tetragonal KAg2PS4 (space group I-42m, #121), at 6 GPa | PET-MAD-S 1.6 (machine-learned potential) | cell volume per atom: 19.9 Å3/atom; vs experiment: KAg2PS4 (I-42m) at ambient pressure: volume = 22.56 Å³/atom (diffraction)
Al3InN4 (space group I4/mmm) | r2SCAN | cell volume per atom: 9.5 Å3/atom
trigonal HfSnS3Se (space group P3m1, #156) | PBE+D3(BJ) | cell volume per atom: 22.9 Å3/atom
trigonal ordered Ge0.75Si0.25 (space group P3m1, #156), +2.4% biaxial strain in the (0001) plane | rev-vdW-DF2 | cell volume per atom: 24.0 Å3/atom
tetragonal ordered Cs0.5Na0.5SnCl3 (space group P4/mmm, #123) | PET-OMat-S (machine-learned potential) | cell volume per atom: 35.0 Å3/atom
trigonal ordered In0.5Ga0.5Sb (space group P3m1, #156) | SevenNet-0 (machine-learned potential) | cell volume per atom: 33.3 Å3/atom
monoclinic ordered Ge0.5Si0.5O2 (space group P21/c, #14) | PET-OMAD-S (machine-learned potential) | cell volume per atom: 8.6 Å3/atom
tetragonal tin selenide (SnSe) (space group P4/nmm, #129) | r²SCAN+rVV10 | cell volume per atom: 27.9 Å3/atom; vs experiment: SnSe (Fm-3m): volume = 27.27 Å³/atom (diffraction)
alpha-quartz SiO2 (space group P3221) | PET-OMat-S (machine-learned potential) | cell volume per atom: 13.3 Å3/atom; vs experiment: volume = 12.58 Å³/atom (diffraction)
alpha-TiNBr (space group Pmmn), -0.75% biaxial strain in the (001) plane | PBE+D3(BJ) | cell volume per atom: 17.9 Å3/atom; vs experiment: unstrained TiNBr (Pmmn): volume = 18.26 Å³/atom (diffraction)
layered perovskite Sr2MoO4 (space group I4/mmm) | PBEsol | cell volume per atom: 13.8 Å3/atom
AgAuNi4Sn4 (space group Pm) | SevenNet-l3i5 (machine-learned potential) | cell volume per atom: 17.4 Å3/atom